First-principles data

Calculations on tetragonal FeW5 (P4/mmm) with EAM (force field) yield a bulk modulus of 270 GPa.

Calculations on hexagonal PuCl3 (plutonium(III) chloride) (P63/m) (+4.5% equibiaxial strain in (0001)) with PBEsol yield a largest spin moment on one atom of 4.730 μB, an energy relative to the unstrained cell of 13.43 meV/atom and a mean in-plane stress, positive in tension of 1.729 GPa.

Calculations on tetragonal Al2GaHf (P4/mmm) with LDA yield a volume of 16.1 Å³/atom.

Calculations on Ag2Sn3 (P-3m1) with MACE-MPA-0 (machine-learned potential) yield an energy of formation of 0.06 eV/atom.

Calculations on LaCu4Pd (F-43m) with HSE06 yield a lowest optical phonon at the zone centre (negative if imaginary) of 77.06 cm⁻¹.

With HSEsol, we obtain for triclinic Sn2CdMgP2As2 (P1) (uniaxial strain ∥ [100]: +3%, transverse dimensions constant) a lowest optical phonon at the zone centre (negative if imaginary) of 64.73 cm⁻¹.

Calculations on LaZrTaO6 (P-31c) with r2SCAN+D3(BJ)-ATM yield an energy of formation of -3.56 eV/atom.

With PET-OMat-S (machine-learned potential), we obtain for La5Si (Cmmm) (remark: without LO-TO splitting) a top optical phonon of 147 cm-1.

With PBEsol, we obtain for tetragonal Al4PdSi (I41/amd) a density of states within about 0.4 eV of the Fermi level of 0.285 states/eV per atom.

Calculations on orthorhombic Al4NiRhRu2 (Pmm2) (uniaxial strain ∥ [100]: -3%, transverse dimensions constant) with HISS yield a density of states within about 0.2 eV of the Fermi level of 0.139 states/eV per atom, an energy relative to the unstrained cell of 15.19 meV/atom and a uniaxial stress, positive in tension of -13.07 GPa.

With rVV10, we obtain for rhombohedral Ti3S5Se (R3) a volume of 20.1 Å³/atom.

With HSE06, we obtain for trigonal Y3As2Bi (P-3m1) (+0.8% equibiaxial strain in (0001)) a calculated band gap of 0.00 eV.

With PBEsol, we obtain for trigonal Ga2CoRh3 (P-3m1) a net moment of 0.45 μB/atom.

Calculations on orthorhombic AlCrS3 (Cmc21) with HLE17 yield a net moment of 0.60 μB/atom.

With PBEsol, we obtain for GeTiO4 (P2/c) (on the lattice of GeSiO4) a calculated smallest direct gap of 2.970 eV.

Calculations on monoclinic CdZn2CoMg2 (C2/m) with r2SCAN yield a lowest optical phonon at the zone centre (negative if imaginary) of 57.60 cm⁻¹.

Calculations on tetragonal HgLi2Br4 (I-42m) with HSE06+BSE yield a binding energy of the lowest direct exciton of 0.830 eV, an energy of the lowest bright exciton of 2.654 eV and a refractive index at 589 nm with excitons of 2.211.

Calculations on SrPb2O2I2 (C2/m) (+3% biaxial strain in the (001) plane) with r2SCAN+rVV10 yield an energy relative to the unstrained cell of 9.829 meV/atom and a mean in-plane stress, positive in tension of 1.817 GPa.

With PBEsol, we obtain for SrCO3 (R3m) (+1% uniaxial strain along [1-100]) an energy relative to the unstrained cell of 0.470 meV/atom and a uniaxial stress, positive in tension of 1.189 GPa.

With HSE06, we obtain for NaCuS (P63/mmc) a calculated smallest direct gap of 1.563 eV.

With PBEsol, we obtain for hexagonal ZnCsP (P63/mmc) (remark: without LO-TO splitting) a top optical phonon of 318 cm-1.

With PBEsol, we obtain for tetragonal AlZnRh2 (P4/mmm) an energy of formation of -0.79 eV/atom.

Calculations on tetragonal PbO2 (plumbic oxide) (I41/amd) (+3% (100) biaxial strain, out-of-plane dimension fixed) with PBEsol (remark: without LO-TO splitting) yield a top optical phonon of 576 cm-1. In the lab, unstrained PbO2 (P42/mnm) shows a highest zone-centre phonon of 653 cm⁻¹ (Raman).

Calculations on cubic Pt3W (Pm-3m) with AM05 yield a density of states within about 0.2 eV of the Fermi level of 1.591 states/eV per atom and a mean Fermi velocity of 2.891 10⁵ m/s.